Computed values

dibarium silicide(111) in Fm-3m, film thickness 9.3 Å; HSE06; theoretical minimum direct band gap 0.883 eV
HfO2 in Pbca, (001) surface, 10.1 Å film; HSE06@PBE; theoretical minimum direct band gap 5.100 eV; vs lab value: bulk HfO2 (phase not stated): smallest direct gap 5.9 eV
InGaAlP3 in P3m1, (11-20) surface, 6.0 Å film; PBE0@PBE; theoretical minimum direct band gap 2.138 eV
Pb4SnSe5 in R-3m, (11-20) surface, 8.6 Å film; PBEsol; theoretical minimum direct band gap 0.821 eV
InSbSe3 in R3m; HSE06; theoretical minimum direct band gap 0.716 eV; vs lab value: InSbSe3 (Pnma): band gap 0.92 eV (optical measurement)
zinc oxide(10-10), film thickness 11.2 Å; HSE06@PBE; theoretical minimum direct band gap 2.554 eV; vs lab value: bulk ZnO (wurtzite, P63mc): band gap 3.2 eV
VAlC2(10-10) in P6_3mc, film thickness 5.7 Å; PBEsol; theoretical minimum direct band gap 0.523 eV
ThCr2Si2-type Zn2BaAs2(101), film thickness 3.9 Å; r2SCAN+D3(BJ); theoretical minimum direct band gap 0.833 eV
MoSTe in R3m, sheet, 1 layer; rVV10; theoretical minimum direct band gap 1.331 eV
A-type lutetia(0001), film thickness 11.4 Å; WC; theoretical minimum direct band gap 3.714 eV; vs lab value: bulk Lu2O3 (Ia-3): band gap 5.5 eV (optical edge)
ordered Zn0.5Hg0.5Te(11-20) in R3m, film thickness 11.3 Å; HSEsol; theoretical minimum direct band gap 1.468 eV
ordered Ge0.25Si0.75(100) in Fmm2, hydrogen-terminated film, 5.8 Å thick; LDA; theoretical minimum direct band gap 1.921 eV
NaKTe(001) in Pnma, film thickness 14.1 Å; PBE0@PBE; theoretical minimum direct band gap 3.193 eV
zinc-blende GaAs in F-43m, (110) surface, 14.3 Å film; HSE06@PBE; theoretical minimum direct band gap 1.588 eV; vs lab value: bulk GaAs (F-43m): band gap 1.4 eV (300 K)
CsRbFCl in P4mm; LDA; theoretical minimum direct band gap 4.852 eV
Al3As2Sb(11-20) in P3m1, film thickness 8.3 Å; HSE06; theoretical minimum direct band gap 1.887 eV